{"formula": "Pb3(B3O7)(NO3)", "sg": "#62", "xc": "PBEsol", "volume [Å³/atom]": 13.6, "measured": "volume 13.46 Å³/atom (293 K, diffraction)"}
{"formula": "K2EuSiSe5", "sg": "#14", "xc": "BEEF-vdW", "volume [Å³/atom]": 30.2, "measured": "volume 28.44 Å³/atom (171 K, diffraction)"}
{"formula": "NbCo3", "sg": "#186", "xc": "r2SCAN+D3", "volume [Å³/atom]": 12.3}
{"formula": "Heusler Rh2MnGe", "xc": "r2SCANh", "volume [Å³/atom]": 13.7}
{"formula": "thenardite-type Cd2SiO4", "xc": "revPBE+D3", "volume [Å³/atom]": 12.7}
{"formula": "orthorhombic GeS2", "sg": "Fdd2", "xc": "r2SCAN+rVV10", "volume [Å³/atom]": 25.3, "measured": "volume 24.82 Å³/atom (diffraction)"}
{"formula": "beta-Ga2O3", "xc": "LAK", "volume [Å³/atom]": 10.8, "measured": "volume 10.44 Å³/atom (273 K, diffraction)"}
{"formula": "Li2Mo2O5(SeO3)2", "sg": "#31", "xc": "HSE06", "volume [Å³/atom]": 13.2}
{"formula": "Pd2Al", "sg": "#62", "xc": "HSE06", "volume [Å³/atom]": 14.4}
{"formula": "MgBr2", "sg": "#164", "xc": "PBE", "volume [Å³/atom]": 31.6}
{"formula": "inverse spinel MgIn2S4", "sg": "#74", "xc": "r2SCAN, at 300 K with vibrations", "volume [Å³/atom]": 22.5, "measured": "MgIn2S4 (Fd-3m): volume 21.80 Å³/atom (diffraction)"}
{"formula": "hexagonal Pd2Ge", "sg": "P-62m", "xc": "BEEF-vdW", "volume [Å³/atom]": 15.7}
{"formula": "Fe2(SeO3)3", "sg": "P63/m", "xc": "revPBE", "volume [Å³/atom]": 16.4, "measured": "volume 14.04 Å³/atom (293 K, diffraction)"}
{"formula": "C14 CaMg2", "xc": "r2SCAN+D4", "volume [Å³/atom]": 28.3, "measured": "volume 28.62 Å³/atom (diffraction)"}
{"formula": "Nb5Ga3", "sg": "#140", "xc": "r2SCAN0", "volume [Å³/atom]": 16.6, "measured": "volume 16.78 Å³/atom (diffraction)"}
{"formula": "spinel Yb2CdS4", "xc": "revPBE", "volume [Å³/atom]": 25.9, "measured": "volume 24.24 Å³/atom (diffraction)"}
{"formula": "Mg2Si", "sg": "#225", "xc": "r²SCAN", "volume [Å³/atom]": 21.2, "measured": "volume 21.34 Å³/atom (diffraction)"}
{"formula": "CsSCN", "sg": "#62", "xc": "B3LYP", "remark": "it relaxed far from the starting structure", "volume [Å³/atom]": 34.0, "measured": "volume 26.31 Å³/atom (diffraction)"}
{"formula": "SiI4", "sg": "Pa-3", "xc": "B3LYP", "remark": "it relaxed far from the starting structure", "volume [Å³/atom]": 200.0, "measured": "volume 42.98 Å³/atom (diffraction)"}
{"formula": "NaI", "sg": "Fm-3m", "xc": "PET-OMat (a learned potential that was trained on PBE), at its own relaxed structure and not DFT's", "volume [Å³/atom]": 34.9, "measured": "volume 33.90 Å³/atom (diffraction)"}
{"formula": "monoclinic HfO2", "xc": "r²SCAN", "volume [Å³/atom]": 11.5, "measured": "volume 11.53 Å³/atom (diffraction)"}
{"formula": "SmBiW2O9", "sg": "#62", "xc": "RPBE", "volume [Å³/atom]": 15.2, "measured": "volume 14.09 Å³/atom (293 K, diffraction)"}
{"formula": "α-Sr3(PO4)2", "sg": "#166", "xc": "rev-vdW-DF2", "volume [Å³/atom]": 12.8, "measured": "volume 12.76 Å³/atom (300 K, diffraction)"}
{"formula": "CsGdCdSe3", "sg": "#63", "xc": "r2SCAN0", "volume [Å³/atom]": 32.5, "measured": "volume 31.48 Å³/atom (153 K, diffraction)"}